First-principles data

Q: What does LDA (VWN) give for MgVI4 (R-3m)?
A: The magnetization M is 0.50 μB per atom.

Task: estimate the LDA+U result for HfVSi2O7 (C2) (at p = 4.5 GPa).
Answer: magnetization M 0.27 μB per atom

Task: estimate the AM05 result for MnPt2Ni9 (P-3m1).
Answer: magnetization M 0.81 μB per atom

Q: What does BEEF-vdW give for LiFeO3 (R-3)?
A: The magnetization M is 0.00 μB per atom.

Task: estimate the DFT (PBEsol) result for L12 CrPt3 (Pm-3m).
Answer: magnetization M 0.66 μB per atom
When CrPt3 (Pm-3m) is measured, the saturation moment per atom is 0.63 μB (spontaneous magnetization).

Q: What does DFT (r2SCAN) give for WFe4 (I4/mmm)?
A: The magnetization M is 1.80 μB per atom.

Task: estimate the HSEsol result for TiWS2Te2 (P-6m2) (uniaxial [11-20] strain of -2%) (remark: doubtful: the cells may be in different spin or electronic states, so their differences needn't come from the stated change).
Answer: magnetization M 0.02 μB per atom

Task: estimate the PBEsol+SOC result for TiCo5 (Cmmm).
Answer: magnetization M 0.93 μB per atom

Q: What does r2SCAN+D3(BJ) give for CaLa2VO6 (R-3)?
A: The magnetization M is 0.10 μB per atom.

Q: What does AM05+SOC give for CoPdAgIn (Pmmm) (shear strain of +3% between the [001] and [010] directions)?
A: The magnetization M is 0.30 μB per atom.

Q: What does DFT (PBEsol) give for FeNi2Te4 (C2/m) (+3% biaxial strain parallel to (001), zero out-of-plane strain)?
A: The magnetization M is 0.19 μB per atom.

Task: estimate the DFT (LDA) result for L12 Ni3Pd (Pm-3m).
Answer: magnetization M 0.57 μB per atom
As measured, Ni0.75Pd0.25 (alloy, Fm-3m) has a saturation moment per atom of 0.59 μB.

Task: estimate the LDA (VWN) result for Rh3NiGa2 (P-3m1) (shear strain of +2.25% between the [0001] and [11-20] directions).
Answer: magnetization M 0.00 μB per atom

Task: estimate the optB88-vdW+SOC result for Cr2FeAl (Pmmm) (remark: doubtful: the run may have ended in a false, metastable or unconverged electronic or spin state).
Answer: magnetization M 0.00 μB per atom

Task: estimate the PBEsol+SOC result for Mn2Fe2PdCo (P2/m).
Answer: magnetization M 2.35 μB per atom

Task: estimate the mBEEF result for CaCoMnGe2 (I-4m2) (remark: doubtful: the run may have ended in a false, metastable or unconverged electronic or spin state).
Answer: magnetization M 0.90 μB per atom

Q: What does PBEsol+SOC give for Co7Al (Fm-3m)?
A: The magnetization M is 1.26 μB per atom.

Task: estimate the DFT (PBEsol) result for CoPt3 (Pm-3m) (+1.2% shear strain between [110] and [001]).
Answer: magnetization M 0.71 μB per atom
When unstrained Co0.25Pt0.75 (Pm-3m) is measured, the saturation moment per atom is 0.61 μB.

Q: What does vdW-DF-cx give for MnAu5 (P-62m) (shear strain of +6.75% between the [0001] and [1-100] directions)?
A: The magnetization M is 0.71 μB per atom.

Q: What does r2SCAN+rVV10 give for eta-Mn3N2 (-1.5% biaxial strain parallel to (001))?
A: The magnetization M is 0.00 μB per atom.

Q: What does DFT (r2SCAN) give for GdCo2Si2 (P4/mmm) (at the lattice parameters of GdIr2Si2)?
A: The magnetization M is 0.19 μB per atom.

Task: estimate the PBEsol+U result for Rb2CrF5 (P4/mmm) (+4.5% biaxial strain parallel to (001)).
Answer: magnetization M 0.00 μB per atom

Q: What does DFT (PBEsol) give for SrVO2 (R-3m) (remark: not the ground state)?
A: The magnetization M is 0.66 μB per atom.

Task: estimate the hybrid DFT (HSE06) result for CaCo2P2 (I4/mmm).
Answer: magnetization M 0.34 μB per atom

Task: estimate the PBEsol+U result for CdGdPtGe2 (F222).
Answer: magnetization M 1.42 μB per atom

Task: estimate the DFT (r2SCAN) result for RhCo7 (Fm-3m).
Answer: magnetization M 1.78 μB per atom

Task: estimate the HSE12s result for FeRhCoSi (F-43m) (+1% uniaxial strain along [001]).
Answer: magnetization M 1.50 μB per atom

Q: What does PBE0-1/3 give for CsKFeGeTe4 (I222)?
A: The magnetization M is 0.50 μB per atom.

Q: What does DFT (LDA) give for VZr2S3Se3 (P3m1)?
A: The magnetization M is 0.12 μB per atom.

Task: estimate the HSE12s result for Ge2MnSe4 (R-3m) (at p = 1 GPa).
Answer: magnetization M 0.56 μB per atom

Task: estimate the DFT (r2SCAN) result for Ni3AgN (Pm-3m).
Answer: magnetization M 0.23 μB per atom

Q: What does WC give for EuInAlGe2 (P3m1)?
A: The magnetization M is 1.38 μB per atom.